- SrZnVO4 (I4mm, #107): DFT (PBE) cell volume per atom 13 Å³/atom
- PbSnSSe (Pmm2, #25): WC cell volume per atom 27 Å³/atom
- CdZn5S6 (P3m1): DFT-LDA cell volume per atom 19 Å³/atom
- Pb2InVO6 (Pmm2, #25): rev-vdW-DF2 cell volume per atom 15 Å³/atom
- Ba2Sc2CoO6 (Fmmm, #69): PBE+U cell volume per atom 16 Å³/atom
- ordered SnS1.5Se0.5 (P3m1, #156), biaxially strained by -2.4% in the (0001) plane: PBE+D3(BJ) cell volume per atom 23 Å³/atom
- GeSi3O8 (P2/m), +1% biaxial strain in the (010) plane: CHGNet 0.3.0 (machine-learned potential) cell volume per atom 9 Å³/atom
- ordered Hf0.5Ti0.5Ge (Amm2, #38): DFT (PBEsol) cell volume per atom 17 Å³/atom
- Pb3Zn2S3Se2 (Cm): PET-OMat-S (machine-learned potential) cell volume per atom 28 Å³/atom
- NaSnP (P63mc, #186): DFT-LDA cell volume per atom 24 Å³/atom
- WAl4 (Cm, #8), biaxially strained by +0.5% in the (010) plane: DFT (PBE) cell volume per atom 16 Å³/atom
- B2 CaCd (Pm-3m): DFT (PBE) cell volume per atom 28 Å³/atom
- wurtzite GaP (P63mc): PBE+D3 cell volume per atom 21 Å³/atom; vs expt.: GaP (F-43m): volume 20.24 Å³/atom (diffraction)
- GdIrSi3 (I4mm, #107): MACE-MPA-0 (machine-learned potential) cell volume per atom 17 Å³/atom
- inverse Heusler Mn2NiSi (F-43m): DFT (PBE) (remark: not the ground state) cell volume per atom 11 Å³/atom
- Ga (Cmce), -1.6% uniaxial strain along [010]: DFT (PBEsol) cell volume per atom 19 Å³/atom; vs expt.: unstrained Ga (Cmce): volume 19.47 Å³/atom (diffraction)
- NaLaScNbO6 (C2/m, #12), uniaxial [100] strain of +2%: DFT (r2SCAN) cell volume per atom 13 Å³/atom
- Lu2Sc2Si3 (P-6m2), at 2 GPa: MACE-MPA-0 (machine-learned potential) cell volume per atom 25 Å³/atom
- MgCu3O4 (P-43m), at 12 GPa: DFT (PBE) cell volume per atom 11 Å³/atom
- ordered Ba0.5Ca0.5HfO3 (P4/mmm, #123), under an applied pressure of 6 GPa: DFT (r2SCAN) cell volume per atom 14 Å³/atom
- Gd2Mn12As7 (P-6, #174): PBE+U cell volume per atom 15 Å³/atom
- ordered Sn0.125Si0.375Ge0.5 (P3m1, #156): DFT (PBEsol) cell volume per atom 23 Å³/atom
- body-centered cubic titanium: DFT (PBEsol) cell volume per atom 17 Å³/atom; vs expt.: volume 17.68 Å³/atom (298 K, diffraction)
- SnCaHf2O6 (Pmm2, #25), under an applied pressure of 6 GPa: SevenNet-0+D3(BJ) (machine-learned potential) cell volume per atom 13 Å³/atom
- Mn3NiN (Pm-3m), -0.75% uniaxial strain along [001]: SevenNet-l3i5 (machine-learned potential) cell volume per atom 11 Å³/atom; vs expt.: unstrained Mn3NiN (Pm-3m): volume 11.74 Å³/atom (diffraction)
- Sr2NbSnO6 (P4/mmm): DFT (r2SCAN) cell volume per atom 13 Å³/atom
- La3NbO7 (Cmcm, #63), uniaxial [100] strain of -1.2%: DFT (r2SCAN) cell volume per atom 15 Å³/atom; vs expt.: unstrained La3NbO7 (Cmcm): volume 15.01 Å³/atom (diffraction)
- FeSi (iron monosilicide) (P63/mmc, #194), initial structure: NiAs type: vdW-DF cell volume per atom 12 Å³/atom
- ordered CsPbCl1.5I1.5 (P-4m2, #115): DFT (PBEsol) cell volume per atom 43 Å³/atom
- ordered Hf0.5Ti0.5C (P4/mmm, #123): DFT-LDA cell volume per atom 11 Å³/atom
- Si3P4 (P63/m, #176), under an applied pressure of 2 GPa: MACE-MPA-0+D3(BJ) (machine-learned potential) cell volume per atom 20 Å³/atom
- ordered Hf0.25Zr0.25Ti0.5S2 (Cmm2, #35): GFN1-xTB (tight binding) cell volume per atom 20 Å³/atom